With LDA, we obtain for Ru7Si2O12 in C2/c (on the lattice of Fe7Si2O12) a magnetic moment per atom of 0.00 μB per atom.
With HISS+SOC, we obtain for Tl2BaSe2O8 in R-3m a stiffness matrix element C13 of 16.78 GPa, a stiffness matrix element C33 of 41.04 GPa, a stiffness matrix element C44 of 9.89 GPa, a Poisson's ratio (Voigt–Reuss–Hill average) of 0.418, a polycrystalline longitudinal sound velocity of 2.319 km/s and a polycrystalline transverse sound velocity of 0.869 km/s.
With rVV10, we obtain for C25H23NSe in C2 (remark: doubtful) a conduction-band effective mass of 2.71 m_0.
Calculations on CoOsBa2O6 in Fm-3m with LDA (remark: not the ground state) yield a near-Fermi-level density of states (DOS, window half-width ≈ 0.2 eV) of 0.828 states/eV per atom, a spin polarization ratio near the Fermi energy of 19.98 % and a maximum local spin moment of 2.507 μB.
With r2SCAN, we obtain for Ag2RhSrF8 in I-4m2 (at 2 GPa) a relative volume variation of -2.103 %.
Experimentally, Nb (Im-3m) has a volume of 18.56 Å³/atom (diffraction). With PBEsol, we obtain for Nb in Fm-3m an average volume per atom of 18.1 Å3/atom.
With r2SCAN, we obtain for In2CS in I-42d (+4.5% uniaxial strain along [110], other dimensions held) a conduction-band effective mass of 0.08 m_0.
Calculations on C9H9ClO3 in P21 with r2SCAN+D3(BJ) yield a shortest H nearest-neighbour distance of 1.008 Å and a maximum first-shell bond length around hydrogen of 1.092 Å.
With vdW-DF2, we obtain for CdPO2F in P21/m (remark: doubtful) a hole effective mass (harmonic mean over directions) of 1.851 m_0.
Calculations on MnCoZn6 in Fm-3m with MACE-MPA-0 (machine-learned potential) yield a compression modulus of 101 GPa.
Calculations on Cd3BeS4 in I-42m (-1% uniaxial strain along [110]) with HSE06 yield a theoretical energy gap of 2.70 eV.
With MACE-MPA-0 (machine-learned potential), we obtain for Rb2Sb2SSe3 in P1 a formation enthalpy of -0.72 eV atom⁻¹.